Calculated properties

Formula & Symmetry & Functional & Remark & Result & observed \\
\hline
MgCaSb & No. 139 & r2SCAN+rVV10 & - & mean atomic volume 26.4 Å³/atom & - \\
InYNa$_2$O$_4$ & No. 166 & HSE06 & - & theoretical E$_g$ 3.98 eV & - \\
Mg$_2$RbSb$_2$H & No. 156 & PBE & - & mean atomic volume 30.5 Å³/atom & - \\
Al$_2$Si$_3$C$_3$N$_2$ & No. 160 & r2SCAN & - & ΔE$_f$ -0.80 eV per atom & - \\
Pt$_4$Sr$_4$GeP$_3$ & No. 4 & r2SCAN & - & charge-current spin polarization P$_j$ (majority spin positive) 0.0 % & - \\
Hf$_3$CeN$_4$ & No. 166 & r2SCAN & - & mean atomic volume 12.5 Å³/atom & - \\
Au$_2$PtK$_3$ & No. 63 & r2SCAN+rVV10 & - & photon-energy span of the hyperbolic band 1.86 eV; C* 9; L* 64; a* 0.00; b* 9; minimum plasma frequency over polarization directions 1.60 eV & - \\
SrGe$_2$B$_2$O$_8$ & No. 62 & r2SCAN & - & mean atomic volume 11.8 Å³/atom & volume = 11.79 Å³/atom (293 K, diffraction) \\
SnPdDy & No. 62 & r2SCAN & 4f moments left out & magnetic moment per atom 0.00 μB per atom & - \\
AgPbOBr & P4/nmm & r2SCAN+rVV10 & - & theoretical density 6.46 g/cm3; energy relative to competing phases 86 meV/atom; cohesive energy of the solid 3.43 eV per atom & - \\
TiMgB$_4$ & No. 191 & phonons alone in r2SCAN, at 300 K & - & electron MFP at 300 K from r²SCAN 29.7 nm & - \\
1T-Nb$_2$CS$_2$ & - & PBEsol & - & ξ$_0$ (clean limit) 478 nm; λ⟨ω²⟩ 512 meV²; superconducting gap variation over the Fermi surface 45 %; London penetration depth λ$_L$ in the clean limit 64 nm; ω$_{ln}$ 23.9 meV & - \\
AlTlTe$_2$ & No. 140 & r2SCAN & - & electronic contribution to the dielectric constant 9.77 & - \\
LiAuI2 & F222 & r2SCAN+rVV10 & - & mean atomic volume 32.6 Å³/atom & - \\
RbKSe & P-62m & r2SCAN+rVV10 & - & theoretical density 3.12 g/cm3; energy relative to competing phases 68 meV/atom; cohesive energy of the solid 2.72 eV per atom & - \\
SiOF$_2$ & No. 62 & r2SCAN+rVV10 & - & mean atomic volume 12.7 Å³/atom & - \\